Simulation summary

With LDA, we obtain for cuprous chromite (space group Cmcm) (-1.5% uniaxial strain along [100]) a largest local magnetic moment (spin contribution) of 2.828 μ_B. In experiments on unstrained CuCrO2 (R-3m), the ordered moment is 2.8 μB (single crystal, for Cr, 5 K, neutron diffraction).
Calculations on Sr2CrNbO6 (space group C2/m) (+1% uniaxial strain along [010]) with CAM-B3LYP (remark: not the ground state) yield a largest local magnetic moment (spin contribution) of 2.569 μ_B, a strain energy per atom of 1.049 meV/atom and a stress along the uniaxial loading direction (positive for tension) of 2.737 GPa.
With TASK, we obtain for RbScMnCl6 (space group P312) a largest local magnetic moment (spin contribution) of 4.638 μ_B.
Calculations on ScSbNi2O6 (space group R3) (-0.5% biaxial strain in the (11-20) plane) with EV93 (remark: not the ground state) yield a largest local magnetic moment (spin contribution) of 1.606 μ_B. Experimentally, unstrained ScSbNi2O6 (R3) has an ordered moment of 1.72 μB (for Ni, 4 K, neutron powder diffraction).
Calculations on Cu2MnI4 (space group I-42m) (on the lattice of Cu2CoI4) with HSE06 yield a largest local magnetic moment (spin contribution) of 4.622 μ_B.
Calculations on Ba2IrZnO6 (space group Fm-3m) (+1% biaxial strain in the (001) plane) with r2SCAN (remark: not the ground state) yield a largest local magnetic moment (spin contribution) of 1.313 μ_B, a strain energy per atom of 1.396 meV/atom and an average in-plane stress (tensile positive) of 1.651 GPa.
Calculations on RbFeSe2 (space group C2/c) (+1.6% biaxial strain in the (010) plane, other dimensions held) with LDA yield a largest local magnetic moment (spin contribution) of 2.940 μ_B. Measurements on unstrained RbFeSe2 (C2/c) find an ordered moment of 2.66 μB (powder, for Fe, neutron diffraction).
With PBEsol+SOC, we obtain for rhombohedral bismuth ferrite (-1% uniaxial strain along [0001]) a largest local magnetic moment (spin contribution) of 3.636 μ_B and a maximum absolute local orbital moment of 0.025 μ_B. As measured, unstrained BiFeO3 (R3c) has an ordered moment of 3.75 μB (for Fe).